DFT results

compound  space group  case  method  result  experiment
As2 Ba1 Ge1 O8  C2/m, monoclinic  -  hybrid DFT (HSE06)  a-axis lattice constant 8.183 angstrom; lattice parameter b 5.316 angstrom; lattice parameter c 7.840 angstrom; crystal density 4.763 g/cc; conventional unit-cell parameter β 94.25 °  -
O2 Si1  Pna21, orthorhombic  -  DFT (r2SCAN)  a-axis lattice constant 5.047 angstrom; lattice parameter b 6.974 angstrom; lattice parameter c 5.011 angstrom; crystal density 2.262 g/cc; average distance from each atom to its closest neighbor 1.612 angstrom  O2 Si1 (γ-tridymite (orthorhombic)): density = 2.26 g/cm³ (293 K)
gold gallium oxide (AuGaO2)  R-3m, rhombohedral  -  hybrid DFT (HSE06)  a-axis lattice constant 3.014 angstrom; lattice parameter c 18.36 angstrom; crystal density 10.30 g/cc; average distance from each atom to its closest neighbor 2.019 angstrom; shortest O–neighbor distance in the first coordination shell 1.999 angstrom; largest O–ligand distance in the first coordination shell 2.078 angstrom  -
Cd3HgTe4  R3m  -  DFT (r2SCAN)  a-axis lattice constant 4.641 angstrom; lattice parameter c 45.42 angstrom; crystal density 6.162 g/cc; average distance from each atom to its closest neighbor 2.840 angstrom  -
Cd1 Pb3 S1 Se3  Imm2, orthorhombic  +1% equibiaxial strain in (001)  r2SCAN+rVV10  a-axis lattice constant 4.143 angstrom; lattice parameter b 8.635 angstrom; lattice parameter c 12.20 angstrom; crystal density 7.632 g/cc; average distance from each atom to its closest neighbor 2.774 angstrom; shortest Pb–neighbor distance in the first coordination shell 2.686 angstrom  -
barium silicide (BaSi2)  P6/mmm, hexagonal  uniaxial [11-20] strain of +0.5%  DFT (r2SCAN)  a-axis lattice constant 4.110 angstrom; lattice parameter c 5.115 angstrom; crystal density 4.274 g/cc; average distance from each atom to its closest neighbor 2.746 angstrom; shortest Si–neighbor distance in the first coordination shell 2.378 angstrom; largest Si–ligand distance in the first coordination shell 2.379 angstrom  unstrained BaSi2 (P6/mmm): a = 4.39, c = 4.83 Å (diffraction); unstrained BaSi2 (orthorhombic BaSi2 type, Pnma): density = 3.54 g/cm³
WAlS4  Cmmm  -  DFT-PBEsol  a-axis lattice constant 7.893 angstrom; lattice parameter b 8.334 angstrom; lattice parameter c 3.391 angstrom; crystal density 5.048 g/cc; average distance from each atom to its closest neighbor 2.345 angstrom; shortest S–neighbor distance in the first coordination shell 2.310 angstrom  -
lithium barium arsenide (Li4BaAs2)  R-3m, rhombohedral  -  DFT-PBEsol  a-axis lattice constant 4.439 angstrom; lattice parameter c 24.72 angstrom; crystal density 3.719 g/cc; average distance from each atom to its closest neighbor 2.703 angstrom  -